Simulation summary

With SevenNet-0 (machine-learned potential), we obtain for ordered Sn0.5Ge0.25Si0.25O2 [#35] an atomic volume of 10.7 Å³ per atom.
With SevenNet-0 (machine-learned potential), we obtain for ordered Sn2.5Ge0.5C2 [#160] (under 2.5 GPa pressure) an atomic volume of 18.0 Å³ per atom.
Calculations on YbReMnSb2 [P3m1] (at 1 GPa) with PBE yield an atomic volume of 22.8 Å³ per atom.
Calculations on ordered NaTa0.5Nb0.5O3 [#25] (under 3 GPa pressure) with PBEsol yield an atomic volume of 12.1 Å³ per atom.
With PET-OMat-S (machine-learned potential), we obtain for ordered Hf0.25Zr0.75N [#12] (ε_[100] = -1.2%, uniaxial) an atomic volume of 12.0 Å³ per atom.
Calculations on YCuOS [#25] (+0.8% isotropic strain within the (001) plane) with MACE-MPA-0 (machine-learned potential) yield an atomic volume of 17.4 Å³ per atom.
With PET-MAD-S 1.6 (machine-learned potential), we obtain for NiSi2 [Fm-3m] (-3% uniaxial strain along [110]) an atomic volume of 12.7 Å³ per atom. Experiment gives unstrained NiSi2 (Fm-3m) a volume of 13.17 Å³/atom (diffraction).
Calculations on ordered Sn0.5Si0.5C [#186] (ε_[0001] = -1.5%, uniaxial) with PET-OMat-S (machine-learned potential) yield an atomic volume of 13.2 Å³ per atom.
Calculations on TaC [P63/mmc] with RPBE yield an atomic volume of 13.3 Å³ per atom. As measured, TaC (Fm-3m) has a volume of 11.04 Å³/atom (diffraction).
With r²SCAN, we obtain for copper cadmium tin oxide (Cu2CdSnO4) [#12] (+0.75% isotropic strain within the (001) plane) an atomic volume of 14.1 Å³ per atom.
With PBE, we obtain for magnesium zirconium osmium carbide (MgZrOs2C4) [#99] (-1% isotropic strain within the (110) plane) an atomic volume of 12.2 Å³ per atom.
Calculations on ordered InGa0.5Al0.5O3 [#146] with RPBE yield an atomic volume of 11.4 Å³ per atom.